First-principles data

Cd4S6Si (Cc, monoclinic), sheared by +4.5% between the [010] and [001] axes
functional: HSE06@PBE
theoretical band gap: 2.49 eV
measured: unstrained Cd4S6Si (monoclinic, Cc): band gap 2.75 eV

Ge3Ni4Si (Pm, monoclinic), +1% (001) biaxial strain
functional: PET-OMAD-S (machine-learned potential)
energy relative to the unstrained cell: 1.692 meV/atom
mean in-plane stress, positive in tension: 2.128 GPa

Al7BN8 (Cm, monoclinic)
functional: LDA
remark: doubtful: it includes the strain energy of another functional's geometry
formation energy: -1.65 eV/atom

HfS4Sn (Cmmm, orthorhombic), -2% (001) biaxial strain
functional: LDA
remark: doubtful
density of states within about 0.2 eV of the Fermi level: 0.143 states/eV per atom

Pt3Ru5 (Pmm2, orthorhombic)
functional: PET-OMAD-S (machine-learned potential)
bulk modulus: 302 GPa

Se4TaW (P-6m2, hexagonal)
functional: LDA
density of states within about 0.2 eV of the Fermi level: 0.445 states/eV per atom

Al6AsP5 (C222, orthorhombic)
functional: SCAN
remark: doubtful: it includes the strain energy of another functional's geometry
formation energy: -0.73 eV/atom

Ni3CoN (R3m)
functional: PBE
theoretical band gap: 0.00 eV

AlLa2LuO6 (R-3, rhombohedral)
functional: LDA
formation energy: -3.77 eV/atom

Gd2Cr3Mn9As7 (P-6)
functional: PBE+U
theoretical gap between filled and empty bands at the mesh's k-points, which can be wider than the band gap (0 if under 0.1 eV): 0.00 eV

MoTe4W (Cm, monoclinic), P = 3 GPa
functional: LDA
volume: 23.2 Å³/atom

Cd2F6Hg (Immm, orthorhombic), -2% (100) biaxial strain
functional: LDA
remark: doubtful
hole mass (harmonic mean over directions): 4.171 m_e

AlIn2N6Sc3 (C2/m, monoclinic)
functional: PBE
theoretical band gap: 1.62 eV

Co3Fe4Ni (Im-3m, cubic)
functional: PBE
density of states within about 0.2 eV of the Fermi level: 1.067 states/eV per atom
spin polarisation near the Fermi level: -71.65 %
shear modulus (Hill average): 60.50 GPa
Young's modulus (Hill average): 164.1 GPa
elastic constant C11: 216.7 GPa
elastic constant C12: 177.0 GPa

In2Si2O7 (C2/m), +2.4% uniaxial strain along [100]
functional: PBEsol
longest distance from Si to its first shell of neighbours: 1.644 Å
mean transverse strain: -0.760 %

Si4TiZr (Amm2, orthorhombic), +2.4% (001) biaxial strain
functional: PBEsol
longest distance from Si to its first shell of neighbours: 3.067 Å
strain normal to the (001) plane: -1.742 %

Ge3Si2 (R3m), -2.4% biaxial strain in the (0001) plane
functional: PBE
energy relative to the unstrained cell: 15.37 meV/atom
mean in-plane stress, positive in tension: -4.693 GPa

γ-TiAl (P4/mmm), +2% uniaxial strain along [100]
functional: PBEsol
density of states within about 0.2 eV of the Fermi level: 0.901 states/eV per atom
mean Fermi velocity: 3.723 10⁵ m/s
energy relative to the unstrained cell: 3.010 meV/atom
uniaxial stress, positive in tension: 2.939 GPa

Ti2TaNbO8 (Pnc2)
functional: PBEsol
volume: 10.9 Å³/atom

TaSnS4, sheet, +0.75% uniaxial strain in its plane, at right angles to a shortest lattice vector
functional: LDA
density of states within about 0.2 eV of the Fermi level: 0.419 states/eV per atom
energy relative to the unstrained cell: 0.580 meV/atom
uniaxial stress, positive in tension: 0.557 N/m

orthorhombic chromium vanadate (Cmcm, orthorhombic)
functional: PBE
lattice constant a: 5.589 Å
lattice constant b: 8.359 Å
lattice constant c: 6.101 Å
density: 3.891 g/cm³
mean distance to the nearest neighbour: 1.765 Å
measured: a = 5.589, b = 8.252, c = 5.993 Å (on the paper's own axes)

AlLi2 (Cmcm, orthorhombic)
functional: r2SCAN
volume: 16.5 Å³/atom

Cs4Au6S5 (P31m), -1% uniaxial strain along [11-20]
functional: HSE06@PBE
theoretical band gap: 3.12 eV

GaIn3N6Sc2 (Cm, monoclinic)
functional: PBE
theoretical smallest direct gap: 0.781 eV